First-principles data

## Cd1 Cu4 S8 Sn2 Zn1 (P4̄2m, tetragonal), under biaxial strain of +1% in the (001) plane
PET-MAD-S 1.6 (machine-learned potential) results
volume: 21 Å³ per atom

## L10 NiFe (P4/mmm), -4.5% biaxial strain in the (001) plane
EAM (force field) results
volume: 10 Å³ per atom
experiment: unstrained NiFe (P4/mmm): volume 11.49 Å³/atom (diffraction)

## Co3IrSi8 (Cmmm)
SevenNet-l3i5 (machine-learned potential) results
volume: 13 Å³ per atom

## zincblende GaSb
PBEsol+D3(BJ) results
volume: 28 Å³ per atom

## Bi1 O3 Sc1 (P3m1, trigonal)
PET-OMat-S (machine-learned potential) results
volume: 14 Å³ per atom
experiment: Bi1 O3 Sc1 (C2): volume 13.73 Å³/atom (diffraction)

## Cr1 Nb1 O6 Pb1 Sr1 (F4̄3m, cubic)
PBE results
volume: 13 Å³ per atom

## Mg2 O3 Zn1 (P3̄m1, trigonal)
r2SCAN+D4 results
volume: 9 Å³ per atom

## Au1 Br6 Cs2 In1 (Fm3̄m, cubic), P = 1.5 GPa
PW91 results
volume: 33 Å³ per atom